FeAl2(PO4)3 (P1)
functional: r2SCAN+U
largest sphere-integrated spin magnetisation: 3.86 μ_B

F<sub>2</sub>SbV (#12)
functional: r2SCAN+U+rVV10
largest sphere-integrated spin magnetisation: 2.24 μ_B

UCoGa5 (P4/mmm)
functional: r2SCAN
largest sphere-integrated spin magnetisation: 2.16 μ_B

EuMnBi2 (I4/mmm)
functional: r2SCAN+rVV10
largest sphere-integrated spin magnetisation: 6.89 μ_B
lab value: ordered moment 7 μB (tetragonal layered AMnBi2 type, single crystal, for Eu, 1.4 K, pulsed-field magnetization)

Br<sub>6</sub>CaRe (#148)
functional: r2SCAN+rVV10
largest sphere-integrated spin magnetisation: 1.93 μ_B

GaRh2O6 (P42/mnm)
functional: r2SCAN
largest sphere-integrated spin magnetisation: 0.37 μ_B
energy of the lowest competing magnetic order relative to the lowest altermagnetic order: -0.2 meV per magnetic atom

PaTe<sub>8</sub>Tl<sub>4</sub>Y<sub>3</sub> (#166)
functional: r2SCAN+rVV10
largest sphere-integrated spin magnetisation: 1.47 μ_B

Br<sub>8</sub>CsHg<sub>2</sub>V (#2)
functional: r2SCAN+rVV10
largest sphere-integrated spin magnetisation: 1.79 μ_B

Ca2FeNi3As4 (P-4m2)
functional: r2SCAN
largest sphere-integrated spin magnetisation: 2.88 μ_B

NaLiMnSe2 (P3m1)
functional: r2SCAN
largest sphere-integrated spin magnetisation: 4.24 μ_B

La2Co2Ag (Cmmm)
functional: r2SCAN
largest sphere-integrated spin magnetisation: 1.54 μ_B

Co<sub>2</sub>CuY<sub>5</sub> (#140)
functional: r2SCAN
largest sphere-integrated spin magnetisation: 1.25 μ_B
energy of the lowest competing magnetic order relative to the lowest altermagnetic order: -32 meV per magnetic atom

Hg-1212 (Hg1212)
functional: r2SCAN+U
largest sphere-integrated spin magnetisation: 0.55 μ_B

Al<sub>2</sub>MnPt<sub>3</sub> (#74)
functional: r2SCAN
largest sphere-integrated spin magnetisation: 4.05 μ_B

Cu<sub>4</sub>ScTi (#123)
functional: r2SCAN
largest sphere-integrated spin magnetisation: 0.37 μ_B

O<sub>12</sub>Pb<sub>2</sub>V<sub>5</sub> (#13)
functional: r2SCAN+U
largest sphere-integrated spin magnetisation: 0.72 μ_B
energy of the lowest competing magnetic order relative to the lowest altermagnetic order: -1.0 meV per magnetic atom